Within SevenNet-l3i5 (machine-learned potential), SrZrBi2O8 in C2/m is found to have a cell volume per atom of 15.0 A^3/atom. Within DFT-PBEsol, Cu2InBSe4 in I-4 is found to have an E_f of -0.24 eV/atom. Within HSE06+BSE, AlB2N3 in I-4m2 is found to have an exciton binding energy (lowest direct state) of 0.316 eV and a refractive index at 589 nm including excitonic effects of 2.174. Within M06-HF, ordered Mg0.25Zn0.75S0.5Se0.5 in R3m (uniaxially strained by +1% along [0001]) is found to have a calculated energy band gap of 7.67 eV. ordered In0.5Ga0.5S0.75Se0.25 in R3m was studied in SevenNet-0+D3(BJ) (machine-learned potential), where its bulk modulus B0 equals 34 GPa. Within DFT-PBEsol, CaBi2S3O in Cm is found to have a calculated minimum direct band gap of 1.379 eV. Within PET-MAD-S 1.6 (machine-learned potential), CsNaMg2AsP in Imm2 is found to have a Hill-averaged shear modulus GH of 13.75 GPa, a VRH Young's modulus of 34.59 GPa, a largest normal-mode wavenumber at the simulation cell's Brillouin-zone center of 369.4 cm⁻¹, a mixing energy relative to CsNaMg2P2 and CsNaMg2As2 in the P4mm structure of 0.705 meV atom⁻¹, a Poisson's ratio (Hill) of 0.258 and a longitudinal sound velocity vl (polycrystalline) of 3.701 km/s. When CdO (Fm-3m) is measured, the volume is 12.94 Å³/atom (diffraction). Within MACE-MPA-0 (machine-learned potential), monteponite (CdO) is found to have a cell volume per atom of 13.6 A^3/atom. WSTe in R3m (biaxial ε∥ = +2%, (0001) plane) was studied in r2SCAN+rVV10, where its strain energy equals 11.29 meV atom⁻¹ and its mean in-plane normal stress in the tension-positive convention equals 4.088 GPa. Rb2PbCd2S4 in C2/m was studied in PET-MAD-S 1.6 (machine-learned potential), where its min. optical phonon freq. at Γ (imag. as negative) equals 30.08 cm⁻¹. Within PET-OMat-S (machine-learned potential), Ag2ZnSiS4 in Pmn21 is found to have a bulk modulus B0 of 59 GPa. ordered PbS0.25Se0.75 in R3m was studied in HSEsol, where its calculated energy band gap equals 1.28 eV. In2Ge2O7 in Fd-3m was studied in MACE-MPA-0 (machine-learned potential), where its E_f equals -1.77 eV/atom. Pb4SnTe5 in R-3m (biaxial ε∥ = -3%, (0001) plane) was studied in DFT (r2SCAN), where its strain energy equals 12.97 meV atom⁻¹ and its mean in-plane normal stress in the tension-positive convention equals -2.070 GPa. Within DFT (r2SCAN), B1 GaP is found to have an electronic density of states near the Fermi level (within about 0.2 eV) of 0.514 states/eV per atom and a Fermi-surface average of vF of 8.128 10⁵ m/s. Within hybrid DFT (HSE06), FrCdCl3 in P6_3/mmc (remark: doubtful) is found to have a hole conductivity effective mass (directional harmonic mean) of 1.423 m_0. Within DFT-PBEsol, Al4PAs3 in R3m (at 4 GPa) is found to have a min. optical phonon freq. at Γ (imag. as negative) of 55.39 cm⁻¹, a direction-averaged lattice contribution to the thermal conductivity at 300 K of 43.83 W/(m K), a κ_lat ⊥ c at 300 K of 47.28 W/(m K) and an orientation-averaged phonon thermal conductivity at 300 K for isotopically pure material of 43.83 W/(m K). Ta2VAlN2 in P4/nmm was studied in OFR2, where its electronic density of states near the Fermi level (within about 0.4 eV) equals 0.405 states/eV per atom. RbLi2OCl in P4/mmm was studied in DFT-PBEsol, where its electron band mass equals 0.48 m_0. L12 VPd3 (uniaxially strained by +1.5% along [111]) was studied in LAK (remark: not the ground state; doubtful), where its net magnetic moment μ equals 0.38 μB per atom. Within vdW-DF-cx, ordered MgAsS2Br0.5Cl0.5 in Cm is found to have a cell volume per atom of 21.2 A^3/atom. Within rVV10, Hf2ZrSnSe8 in P3m1 (+1.2% shear, axes [11-20] and [0001]) is found to have a calculated minimum direct band gap of 0.872 eV. Fe2Co3Ni in C2/m was studied in rVV10 (remark: doubtful: it includes the strain energy of another functional's geometry), where its E_f equals 0.03 eV/atom. Within TASK, TlSnGaF6 in P3 is found to have an electron band mass of 0.87 m_0. Within DFT-PBEsol, Li2HgSiS2Se2 in Fmm2 is found to have a Hill-averaged shear modulus GH of 16.12 GPa, a VRH Young's modulus of 42.67 GPa, a Poisson's ratio (Hill) of 0.324, a longitudinal sound velocity vl (polycrystalline) of 3.739 km/s and a speed of sound (shear waves, polycrystal) of 1.910 km/s. Within DFT-PBEsol, Hf2PdPt3 in P4mm is found to have a min. optical phonon freq. at Γ (imag. as negative) of 70.08 cm⁻¹. Within DD-RSH-CAM, Cs2SeN2 in R-3m is found to have a calculated energy band gap of 2.91 eV. Pt2CdGa2 in P-3m1 was studied in DFT-PBEsol (remark: without LO-TO splitting), where its highest Γ-point phonon frequency equals 221 cm⁻¹. Within PBE0, MgGe4Se5 in C2/m is found to have a calculated minimum direct band gap of 1.329 eV. BaBiAsO6 in P312 was studied in DFT (r2SCAN), where its calculated minimum direct band gap equals 2.301 eV. Within PET-OMat-S (machine-learned potential), HfMoSn2S8 in C2/m (biaxial ε∥ = -0.75%, (010) plane) is found to have a cell volume per atom of 23.5 A^3/atom. ilmenite-type ZnGeO3 in R-3 (biaxially strained by +2.4% in the (0001) plane, cell otherwise fixed) was studied in DFT (LDA), where its calculated energy band gap equals 1.89 eV.